Q: What does HSE06 give for the (110) surface of Au3Cu2 (space group I4/mmm) (6.0 Å film) (remark: doubtful: it includes the strain energy of another functional's geometry)?
A: The surface energy γ is 1.12 J/m2.
When Cu0.4Au0.6 (alloy) is measured, the mean surface energy is 0.91 J/m² (1123 K).

Q: What does PBEsol give for the (100) BeCsF$_3$ surface (space group P2$_1$2$_1$2$_1$) (thickness t = 4.8 Å)?
A: The E$_{vac}$ − E$_{CBM}$ is 0.80 eV.

Q: What does HSEsol+SOC give for the (110) surface of NbRu5Al4 (space group P4/mmm) (4.3 Å film)?
A: The density of states within about 0.2 eV of the Fermi energy is 0.668 states/eV per atom.

Task: estimate the HSE06 result for W$_5$Nb$_2$Ta$_2$ (space group Immm).
Answer: theoretical E$_{gap}$ 0.00 eV

Q: What does r2SCAN give for the (11-20) PdTiGe surface (space group P6$_3$mc) (thickness t = 6.3 Å)?
A: The average nearest-neighbor distance is 2.536 Å, the geometric slab thickness excluding atomic radii is 4.901 Å and the minimum distance between any two atoms is 2.495 Å.

Q: What does vdW-DF2 give for tungsten substituting for titanium (5-fold site) in Ti$_4$N$_3$ (space group Cmmm) (sublattice concentration 1/16) (remark: doubtful: it includes the strain energy of another functional's geometry)?
A: The energy of substitution is 2.95 eV.

Q: What does HSE06 give for AlGe$_9$Si$_2$ (space group P1) (two solute atoms near each other) (remark: doubtful: it includes the strain energy of another functional's geometry)?
A: The pair interaction energy (negative = attractive) is 0.164 eV.

Q: What does PBEsol give for the (110) NiCoZrHf surface (space group Amm2) (thickness t = 3.8 Å)?
A: The work function is 3.93 eV.

Q: What does HSE06 give for C38-type manganese aluminum germanide (remark: doubtful)?
A: The mean atomic volume is 16.6 A^3/atom.
When it is measured, the volume is 15.15 Å³/atom (diffraction).

Q: What does AM05 give for a neutral arsenic vacancy in Al$_3$GaN$_3$As (space group P3m1) (32 atoms per supercell)?
A: The density of states within about 0.4 eV of the Fermi energy is 0.137 states/eV per atom.

Q: What does PBEsol give for the (100) Al$_2$SSe$_2$ surface (space group Imm2) (thickness t = 11.4 Å)?
A: The theoretical direct band gap is 2.187 eV.

Task: estimate the PBEsol result for the (11-20) Cd$_2$RaAs$_2$ surface (space group P-3m1) (thickness t = 6.8 Å).
Answer: valence band maximum below the vacuum level 3.71 eV